First-principles data

compound	symmetry	case	theory	result	experimental value
intermetallic RuIr$_{8}$	I4/mmm, No. 139	-1.5% [100] uniaxial strain	r2SCAN	theoretical band gap 0.00 eV	-
barium molybdenum oxide (BaMoO$_{4}$)	I4$_{1}$/amd, No. 141	-	r2SCAN	bulk modulus 57 GPa	BaMoO4 (scheelite, I41/a): bulk modulus = 56 GPa (high-pressure synchrotron powder X-ray diffraction)